DFT results

crystal & space group & case & method & remark & result & measured \\
\hline
InAlBP$_3$ & Imm2, No. 44 & - & MACE-MPA-0 (machine-learned potential) & - & cell volume per atom 19 Å³/atom & - \\
Si$_3$Ge$_5$O$_{16}$ & P1, No. 1 & - & HSE12 & - & theoretical band gap 6.5 eV & - \\
La$_4$TiPS$_2$ & P2/m, No. 10 & - & DFT-HSE06 & - & cell volume per atom 28 Å³/atom & - \\
C$_4$H$_5$BrClN$_3$ & P-1, No. 2 & P = 0.5 GPa & HSE06+D3(BJ) & - & theoretical band gap 3.4 eV & - \\
CoCr$_2$Se$_4$ & C2/m, No. 12 & (001) plane strained biaxially by +3% & OFR2 & - & theoretical band gap 0.0 eV & - \\
SnGe5N8 & F-43m & - & MVS & - & conduction-band effective mass 0.22 m_e & - \\
HI$_3$ & P2$_1$/m, No. 11 & P = 1.5 GPa & rev-vdW-DF2 & - & cell volume per atom 32 Å³/atom & - \\
SrPd$_2$GaP & I4mm, No. 107 & - & SevenNet-l3i5 (machine-learned potential) & - & formation enthalpy -0.8 eV atom⁻¹ & - \\
CSe$_2$ & P4$_2$/mnm, No. 136 & - & evGW0@r2SCAN & - & theoretical band gap 4.6 eV & - \\
SnVS$_2$Se$_2$ & P-3m1, No. 164 & - & rMS-RPBEl & - & mean density of states in a window of roughly ±0.2 eV centred on E$_F$ 0.298 states/eV per atom; DOS spin polarization near E$_F$ 82.53 %; largest single-site spin moment (m$_{max}$) 1.443 Bohr magnetons & - \\
CaYB$_2$S$_6$ & R-3, No. 148 & - & OFR2 & doubtful: the average over energy may be far from the value at the Fermi level itself, and can even change the other way & mean density of states in a window of roughly ±0.2 eV centred on E$_F$ 0.712 states/eV per atom & - \\
AlB2-type VB$_2$ & - & - & DFT-PBEsol & - & cell volume per atom 8 Å³/atom & volume 7.93 Å³/atom (295 K, diffraction) \\